- anatase titania (space group I4₁/amd), +1% isotropic strain within the (001) plane: PET-MAD-S 1.6+D3(BJ) (machine-learned potential) cell volume per atom 11 Å3/atom; vs measured: unstrained TiO2 (I41/amd): volume 11.37 Å³/atom (298 K, diffraction)
- CdZn₅S₆ (space group P3m1), at 0.5 GPa: PBE+D3(BJ) cell volume per atom 20 Å3/atom